Simulation summary

RbKTiCl6 (I-4, no. 82) / PET-OMAD-S+D3(BJ) (machine-learned potential) / ΔH_f -1.96 eV atom⁻¹
MnPt4CoNi3 (Imm2, no. 44), ε_biax = +1% in the (001) plane / r2SCAN meta-GGA / mean atomic volume 13.5 Å3/atom
Sc5Bi4Se (Immm) / PET-MAD-S 1.6 (machine-learned potential) / mean atomic volume 25.9 Å3/atom
InGaSe2 (P3m1) / r2SCAN+D3(BJ) / B_0 29 GPa
Fe2CoGe (F-43m), +1% uniaxial strain along [001] / PET-OMat-S (machine-learned potential) / energy difference ΔE with respect to the unstrained lattice 0.481 meV/atom / applied uniaxial stress (σ > 0 for tension) 1.305 GPa
LiAg2InCl6 (R3, no. 146) / WC / ΔH_f -1.16 eV atom⁻¹
YCu2Ga2 (P4/nmm, no. 129) / SevenNet-0 (machine-learned potential) / B_0 95 GPa
In3P2As (P-4m2), P-4m2 order with 44% unlike pairs / GGA-PBEsol / calculated band gap 0.24 eV
NbIr2Co (Ama2, no. 40), at the lattice parameters of WIr2Co / rMS-RPBEl / DOS near E_F (about ±0.2 eV) 0.524 states/eV per atom
Zn2SnGeAs4 (Fmm2, no. 42) / PET-OMat-S (machine-learned potential) / energy relative to the I-4 ordering 1.679 meV/atom
AlPbSb (P-3m1, no. 164) / GGA-PBEsol / calculated band gap 0.00 eV
LiHg2InSe2S2 (P-4, no. 81), +2% biaxial strain in (001), no Poisson relaxation / r2SCAN meta-GGA / ⟨d_NN⟩ 2.556 Å / shortest bond length from In to its first coordination sphere 2.510 Å / distance from indium to the furthest atom in its first coordination sphere 2.613 Å
NpAlGa (P6/mmm), +3.6% biaxial strain in the (0001) plane, other dimensions held / GGA-PBEsol / ⟨d_NN⟩ 2.748 Å / shortest bond length from Np to its first coordination sphere 2.687 Å / distance from neptunium to the furthest atom in its first coordination sphere 3.185 Å
palladium disulfide (PdS2) (Pnnm, no. 58), ε_biax = +1.2% in the (100) plane / r2SCAN meta-GGA / calculated band gap 0.00 eV; vs measured: unstrained PdS2 (Pbca): band gap 0.8 eV (powder, upper end of quoted experimental range 0.7-0.8 eV)
PtPd2Cu (P4/mmm, no. 123) / GGA-PBEsol / mean atomic volume 13.9 Å3/atom
SnGeSSe3 (P2_1/m, no. 11), ε_biax = +1.5% in the (100) plane / rev-vdW-DF2 / energy difference ΔE with respect to the unstrained lattice 3.939 meV/atom / average of the two in-plane principal stresses (tension taken as positive) 1.749 GPa
delta-gallium monoselenide / GLLB-SC / m_e* 0.14 m_e; vs measured: GaSe (phase not stated): electron mass 0.5 m_e (in the basal plane, indirect-gap conduction band minimum)
YNbS4 (I4_1/a, no. 88) / HSE06 hybrid DFT / theoretical density 3.781 g/cm³ / ⟨d_NN⟩ 2.374 Å / lattice constant a 6.257 Å / c lattice constant 13.91 Å / average S-site bond length (first coordination sphere) 2.284 Å
plumbous iodide (PbI2), nanosheet, under an in-plane biaxial strain of +1% / GGA-PBEsol / calculated band gap 2.41 eV
C12H4F4At2O2 (P-1, no. 2) / rVV10 (remark: without LO-TO splitting) / maximum zone-center phonon frequency (no LO-TO splitting) 3132 cm-1
AgTi7 (Fm-3m) / r2SCAN meta-GGA / DOS near E_F (about ±0.2 eV) 1.790 states/eV per atom
Ac2S2Te (P-3m1, no. 164) / CAM-B3LYP / calculated direct band gap 6.066 eV
Rh7Cd (Fm-3m, no. 225) / GGA-PBEsol / ν_H 0.283 / isotropic aggregate V_P 5.933 km s⁻¹ / v_t (polycrystal) 3.264 km s⁻¹ / θ_D^el 448.7 K
LaAuSe2 (Pnnm, no. 58) / DD-RSH-CAM / calculated band gap 2.58 eV